DFT results

Pt6Si2Ti in P-6 by PBEsol → V/N 15 Å^3/atom
Pd2Co3 in R-3m, -0.8% biaxial strain in the (001) plane by MEAM (force field) → V/N 13 Å^3/atom
LaSi2NbO8 in I-4m2, +1.5% biaxial strain in the (001) plane by PBE → V/N 12 Å^3/atom
Ba2O9SrTi3 in Cmmm, +1% biaxial strain in the (001) plane by MACE-MPA-0 (machine-learned potential) → V/N 13 Å^3/atom
KLiO6Ta2 in R3, -1.5% biaxial strain in the (0001) plane by SevenNet-l3i5 (machine-learned potential) → V/N 13 Å^3/atom
CuLuSn in P6_3mc, +1.6% biaxial strain in the (10-10) plane by vdW-DF-C09 → V/N 20 Å^3/atom
chalcopyrite As2SnZn by PBEsol → V/N 25 Å^3/atom; vs measured: volume = 25.04 Å³/atom (diffraction)
hexagonal Mg2Ni in P6222 by PET-OMat-S (machine-learned potential) → V/N 17 Å^3/atom; vs measured: volume = 17.17 Å³/atom (diffraction)
Al3CuEr2 in R-3m, -0.8% uniaxial strain along [0001] by LDA → V/N 18 Å^3/atom
NY in P6_3/mmc, started as P63/mmc by r²SCAN+rVV10 → V/N 17 Å^3/atom; vs measured: NY (Fm-3m): volume = 14.50 Å³/atom (diffraction)
cubic double perovskite Br6Cs2InSb, -3% biaxial strain in the (111) plane by PET-OMat-S (machine-learned potential) → V/N 42 Å^3/atom
AgPt in P-6m2 by PBEsol → V/N 16 Å^3/atom
zinc-blende CdSe in F-43m by Stillinger-Weber (force field) → V/N 28 Å^3/atom; vs measured: CdSe (P63mc): volume = 28.05 Å³/atom (diffraction)
hexagonal InN, +1.5% biaxial strain in the (0001) plane by PBEsol → V/N 16 Å^3/atom; vs measured: unstrained InN (P63mc): volume = 15.39 Å³/atom (diffraction)
Mg2ZnSn2 in P2/c by r2SCAN → V/N 24 Å^3/atom
GeSb2Te4 in I-4m2 by PBEsol → V/N 31 Å^3/atom